{"compound": "monoclinic In2GaAlAs3P", "space_group": "Cm, #8", "system": "(001)-plane biaxial strain: +2%", "method": "hybrid DFT (HSE06)", "remark": "without LO-TO splitting", "highest optical phonon frequency at Γ [cm-1]": 344}
{"compound": "hexagonal ordered Mg0.75Cd0.25B2", "space_group": "P6/mmm, #191", "method": "RPA@r2SCAN", "mixing energy relative to MgB2 and CdB2 in the P6/mmm structure [meV per atom]": 8.582}
{"compound": "tetragonal CaCo2SiSb", "space_group": "I4mm, #107", "method": "MACE-MPA-0 (machine-learned potential)", "atomic volume [Å3/atom]": 17}
{"compound": "trigonal Ac2S2Te", "space_group": "P-3m1, #164", "method": "DFT (r2SCAN)", "atomic volume [Å3/atom]": 34}
{"compound": "alpha-NSe", "method": "HSE06+D3(BJ)", "atomic volume [Å3/atom]": 17}
{"compound": "hexagonal RbBrF2", "space_group": "P63/mmc, #194", "system": "(0001) biaxial strain, ε∥ = +2%, ε⊥ = 0", "method": "HISS", "calculated minimum direct band gap [eV]": 5.550, "ΔE vs. the undeformed cell [meV per atom]": 1.975, "average in-plane stress (σxx + σyy)/2 (tensile > 0) [GPa]": 0.544}
{"compound": "cubic KLiSO4", "space_group": "F-43m, #216", "method": "DFT (PBEsol)", "νH": 0.426}
{"compound": "Pd3Cd", "space_group": "Pm-3m", "method": "DFT (r2SCAN)", "volumetric mass density [g/cc]": 11.31, "⟨dNN⟩ [Å]": 2.819, "unit cell dimension a [Å]": 3.987, "mean distance between the cadmium site and the 12 closest atoms [Å]": 2.819}
{"compound": "Ga2Te5", "space_group": "I4/m", "system": "+3.6% shear strain between [001] and [110]", "method": "DFT (r2SCAN)", "ΔE vs. the undeformed cell [meV per atom]": 2.106, "shear component of the stress tensor [GPa]": 0.574}
{"compound": "trigonal Sc2AgGa3", "space_group": "P3m1, #156", "method": "PET-OMat-S (machine-learned potential)", "GH [GPa]": 49.39, "Hill Young's modulus EH [GPa]": 122.9, "elastic stiffness coefficient c11 [GPa]": 151.9, "elastic stiffness coefficient c12 [GPa]": 65.17, "elastic stiffness coefficient c13 [GPa]": 42.73, "elastic stiffness coefficient c33 [GPa]": 124.0}
{"compound": "Cd2HgZnS4", "space_group": "P-4m2", "method": "PBE0@PBE", "calculated minimum direct band gap [eV]": 2.420}
{"compound": "YHf2Rh3", "space_group": "P4/mmm", "method": "PET-OMat-S (machine-learned potential)", "elastic stiffness coefficient c44 [GPa]": 41.56, "νH": 0.363, "isotropic aggregate VP [km/s]": 4.140, "polycrystalline shear wave velocity [km/s]": 1.917, "θD from the mean sound velocity [K]": 243.1}
{"compound": "monoclinic In2CuAg", "space_group": "Pm, #6", "method": "DFT (PBEsol)", "remark": "without LO-TO splitting", "highest optical phonon frequency at Γ [cm-1]": 161}
{"compound": "orthorhombic CsBrF2", "space_group": "Pnnm, #58", "method": "DFT (r2SCAN)", "formation energy per atom [eV/atom]": -1.9}
{"compound": "hexagonal ZrPtGe", "space_group": "P-6m2, #187", "method": "PET-OMat-S (machine-learned potential)", "remark": "without LO-TO splitting", "highest optical phonon frequency at Γ [cm-1]": 231}
{"compound": "NaZrS2", "space_group": "R-3m", "method": "DFT (PBEsol)", "atomic volume [Å3/atom]": 19}
{"compound": "orthorhombic NbPSe", "space_group": "Immm, #71", "method": "optB86b-vdW", "atomic volume [Å3/atom]": 18, "experimental value": "volume 17.15 Å³/atom (diffraction)"}
{"compound": "trigonal Mg3SSe2", "space_group": "P3m1, #156", "method": "DFT-LDA", "directionally averaged hole effective mass (harmonic mean) [m0]": 0.753}
{"compound": "monoclinic NiP2", "space_group": "C2/c, #15", "method": "PET-OMAD-S (machine-learned potential)", "remark": "without LO-TO splitting", "highest optical phonon frequency at Γ [cm-1]": 471}
{"compound": "SiGe3", "space_group": "R3m", "system": "+1.5% biaxial strain in the (0001) plane", "method": "GFN1-xTB (tight binding)", "remark": "without LO-TO splitting", "highest optical phonon frequency at Γ [cm-1]": 316}
{"compound": "tetragonal SrZn2GaSi", "space_group": "I4mm, #107", "system": "uniaxial [100] strain of +2.4%", "method": "hybrid DFT (HSE06)", "calculated Eg [eV]": 0.0}
{"compound": "Mg2CuAlSe4", "space_group": "I-42m", "system": "+3% biaxial strain in the (100) plane", "method": "DFT (PBEsol)", "atomic volume [Å3/atom]": 24}
{"compound": "orthorhombic Hf3V2In", "space_group": "Cmmm, #65", "method": "PBEsol+SOC", "calculated Eg [eV]": 0.0}
{"compound": "hexagonal Pd2Si3", "space_group": "P63/mmc, #194", "method": "PET-OMat-S (machine-learned potential)", "frequency of the lowest Γ-point optical mode (negative values denote imaginary frequencies) [cm-1]": 47.27}